First-principles data

When delafossite AlCuO<sub>2</sub> in R-3m ((0001) biaxial strain, ε = +1%) is calculated with PBEsol+D3, the V/N is 9.9 Å³/atom. Experimentally, unstrained AlCuO2 (R-3m) has a volume of 10.04 Å³/atom (diffraction).
When orthorhombic CuAgS in Cmcm is calculated with DFT (r2SCAN), the V/N is 18.3 Å³/atom. In the lab, CuAgS (Cmcm) shows a volume of 18.00 Å³/atom (diffraction).
When tetragonal Nb<sub>2</sub>TaTiC<sub>4</sub> in I-4m2 is calculated with DFT (PBEsol), the V/N is 10.7 Å³/atom.
We ran DFT (LDA) on tetragonal Al<sub>5</sub>Ta<sub>3</sub> in P4/mmm and found that its V/N is 15.6 Å³/atom.
We ran DFT (LDA) on cubic GaIn<sub>3</sub>Sb<sub>4</sub> in P-43m and found that its V/N is 32.0 Å³/atom.
When tetragonal SnSi<sub>3</sub> in P-4m2 ((001) biaxial strain, ε = -0.75%) is calculated with DFT (PBE), the V/N is 23.7 Å³/atom.
When trigonal AlNbN<sub>2</sub> in P3m1 is calculated with DFT (PBEsol), the V/N is 11.9 Å³/atom.
When normal spinel Al<sub>2</sub>MgO<sub>4</sub> is calculated with PET-MAD-S 1.6 (machine-learned potential), the V/N is 9.4 Å³/atom. As measured, Al2MgO4 (Fd-3m) has a volume of 9.87 Å³/atom (diffraction).
When CsCl-type MgPd in Pm-3m is calculated with DFT (PBEsol), the V/N is 15.6 Å³/atom. In the lab, it shows a volume of 15.78 Å³/atom (diffraction).
When orthorhombic Sn<sub>3</sub>SiO<sub>8</sub> in Immm is calculated with SCAN, the V/N is 11.0 Å³/atom.
When monoclinic SiO<sub>2</sub> in Cc is calculated with MACE-MPA-0 (machine-learned potential), the V/N is 15.8 Å³/atom. Experiment gives it a volume of 14.74 Å³/atom (diffraction).
When tetragonal PdLi<sub>2</sub>H<sub>2</sub> in I4/mmm is calculated with DFT (r2SCAN), the V/N is 9.8 Å³/atom.